DFT results

Compound & Space group & Case & measured & Theory & Volume per atom [Å³/atom] \\
\hline
cubic rubidium manganese fluoride & - & -1% biaxial strain in the (001) plane & - & CHGNet 0.3.0 (machine-learned potential) & 16 \\
HfTi3Si4 & Pmmm & - & - & SevenNet-l3i5 (machine-learned potential) & 15 \\
Ge$_2$SbGaTe$_5$ & P3m1, No. 156 & -4.5% biaxial strain in the (0001) plane & - & DFT (LDA) & 25 \\
fluorite-type platinum dialuminide & - & +2% biaxial strain in the (001) plane & unstrained PtAl2 (Fm-3m): volume 17.20 Å³/atom (diffraction) & MACE-MPA-0 (machine-learned potential) & 18 \\
MnCo$_2$ & P$\bar{3}$m1, No. 164 & - & - & DFT-PBE & 10 \\
WSnS$_4$ & P$\bar{3}$m1, No. 164 & - & - & vdW-DF-cx & 20 \\
Mg$_2$AgSn$_2$ & I4$_1$/amd, No. 141 & - & - & DFT-PBEsol & 23 \\
ordered Ta$_{0.5}$Nb$_{0.5}$C & Fd$\bar{3}$m, No. 227 & - & - & DFT (LDA) & 11 \\